GaAlO$_3$ in R$\bar{3}$c
functional: MACE-MPA-0+D3(BJ) (machine-learned potential)
mean atomic volume: 9 Å³ per atom

ordered Zr$_{0.25}$Ti$_{0.75}$O$_2$ in C2/m, external pressure of 6 GPa
functional: GGA-PBE
mean atomic volume: 11 Å³ per atom

Cd$_3$In$_2$GeO$_8$ in Cm, ε$_{biax}$ = +1.5% in the (001) plane
functional: SevenNet-0 (machine-learned potential)
mean atomic volume: 14 Å³ per atom

ZrGa$_3$ in Pm$\bar{3}$m
functional: LAK
mean atomic volume: 18 Å³ per atom
measured: ZrGa3 (I4/mmm): volume 17.21 Å³/atom (diffraction)

epsilon-Ti$_2$N
functional: revPBE
mean atomic volume: 13 Å³ per atom
measured: volume 12.37 Å³/atom (diffraction)

glaserite-type K$_3$NaSe$_2$O$_8$ in P$\bar{3}$m1
functional: LAK
mean atomic volume: 15 Å³ per atom
measured: volume 16.29 Å³/atom (diffraction)

rock-salt InN in Fm-3m
functional: r²SCAN
mean atomic volume: 13 Å³ per atom
measured: InN (P63mc): volume 15.39 Å³/atom (diffraction)

goethite (HFeO$_2$), +1% uniaxial strain parallel to [100]
functional: MACE-MPA-0 (machine-learned potential)
mean atomic volume: 9 Å³ per atom
measured: unstrained HFeO2 (Pnma): volume 8.63 Å³/atom (273 K, diffraction)

SnSiGeO$_6$ in P1, ε$_{biax}$ = +0.8% in the (010) plane
functional: MACE-MPA-0 (machine-learned potential)
mean atomic volume: 15 Å³ per atom

Co$_2$Ag$_3$Cu in P2/m
functional: EAM (force field)
mean atomic volume: 14 Å³ per atom

InAlGa2N3P in Pm, (001)-plane biaxial strain: -3%
functional: SevenNet-0 (machine-learned potential)
mean atomic volume: 14 Å³ per atom

CdHgAsBr in R3m
functional: PET-OMat-S+D3(BJ) (machine-learned potential)
mean atomic volume: 31 Å³ per atom

ordered InP$_{0.5}$Sb$_{0.5}$ in P$\bar{4}$m2
functional: LDA
mean atomic volume: 29 Å³ per atom

MnFePd$_3$Ni$_3$ in Amm2, ε$_{biax}$ = +3% in the (001) plane
functional: RPBE
mean atomic volume: 14 Å³ per atom

ordered Ga$_{0.75}$Al$_{0.25}$N in Pm
functional: PET-OMAD-S (machine-learned potential)
mean atomic volume: 11 Å³ per atom

Cd3ZnSe4 in P21, +1% uniaxial strain along [001]
functional: GGA-PBE
mean atomic volume: 28 Å³ per atom